Calculated properties

TM run on FeAlGe in P4_2/mmc, #131, Ga_{Al} defect, doped with 12.5% gallium finished: average DOS within approximately ±0.4 eV of the Fermi level = 0.666 states/eV per atom
PET-OMAD-S (machine-learned potential) run on Ni3CdO7 in R-3, #148 finished: volume per atom = 11 Å^3/atom
HSE06 run on Zn2SiO4-V in Imma finished: calculated largest gap near E_F = 4.199 eV, calculated E_gap (HOMO-LUMO) = 4.199 eV [lab value: Zn2SiO4 (willemite, R-3): band gap 5.4 eV]
r2SCAN run on InAl4PAs4 in Imm2, Ga substituting for Al (site 2 of 4), 1 in 20 finished: ΔE_sub = 0.4 eV
HSEsol run on Ti2IrO5 in C2/m finished: largest on-site spin moment = 0.480 μ_B
PBEsol run on Mn5Ge, (100) film, approximately 7 Å thick, with Cu on the outermost Mn sites (remark: doubtful: the cells may be in different spin or electronic states, so their differences needn't come from the stated change) finished: average DOS within approximately ±0.2 eV of the Fermi level = 0.736 states/eV per atom, spin polarisation near the Fermi level = -2.44 %, largest on-site spin moment = 3.533 μ_B
PBEsol run on Hf5In3 in P4/mmm, #123 (remark: without LO-TO splitting) finished: top zone-centre optical mode = 159 cm^-1
HSE12 run on MgCd3Zn2S6 (10-10) in P31m, #157, d_slab = 12.0 Å finished: ionization potential = 7.0 eV
HSE06 run on HfNbCS in P-6m2, #187 finished: calculated band-gap energy = 0.0 eV
LAK run on W3MoSi8 in Cmmm, #65 (remark: doubtful: it includes the strain energy of another functional's geometry) finished: ΔE_f = -0.2 eV atom⁻¹
r²SCAN+SOC run on Ca2PdAl3 (10-10) in P6_3/mmc, #194, d_slab = 14.5 Å finished: E_vac − E_F = 2.9 eV
r2SCAN run on ScIn3Al4N8 in P3m1, #156 finished: lattice parameter a = 3.314 Å, lattice parameter c = 21.56 Å
r2SCAN run on PtN2, (001) film, thickness t ≈ 12 Å finished: E_vac − E_F = 4.9 eV
HSEsol run on thortveitite-type Sc2Ge2O7 in C2/m, #12 finished: calculated largest gap near E_F = 6.416 eV, calculated E_gap (HOMO-LUMO) = 6.416 eV
PET-OMAD-S (machine-learned potential) run on Sc4Ir2Rh (10-11) in R-3m, #166, d_slab = 7.6 Å finished: surface formation energy = 1.7 J/m2
MACE-MPA-0 (machine-learned potential) run on delafossite CuAlO2 in R-3m, #166, Re_{Cu} defect, 1 in every 16 substituted finished: ΔE_sub = 2.8 eV
r²SCAN+rVV10 run on MgZnSi2O6 in C2/c, #15 finished: volume per atom = 11 Å^3/atom
PBEsol run on CoSn4 in I4_1/acd, #142 finished: ΔE_f = -0.1 eV atom⁻¹
DD-r²SCANH run on KNaZn3O4 in Cm, #8, neutral Vac_{O} defect (next to 2 Na and 2 Zn), 27-site supercell finished: calculated largest gap near E_F = 2.776 eV, calculated E_gap (HOMO-LUMO) = 2.776 eV
HSE06 run on Ga3BN3P (11-20) in P3m1, #156, d_slab = 4.8 Å finished: calculated band-gap energy = 2.0 eV
PBEsol run on Cs2IrClBr5 in I4mm, #107, Fe_{Ir} defect, 1 in every 4 substituted (remark: doubtful) finished: ΔE_sub = -0.4 eV
HISS run on Ir2Cu3Al3 (11-20) in P3m1, #156, d_slab = 10.4 Å (remark: doubtful: it includes the strain energy of another functional's geometry) finished: surface formation energy = 1.7 J/m2
r2SCAN run on Hf3PdNiAuAl3 in P3, neutral Pd-on-Hf antisite, 27-atom cell, from the pure elements finished: formation energy = 1.0 eV
SevenNet-l3i5 (machine-learned potential) run on CsMnBr3 in P6_3/mmc, #194 (remark: not the ground state) finished: volume per atom = 35 Å^3/atom [lab value: volume 32.76 Å³/atom (diffraction)]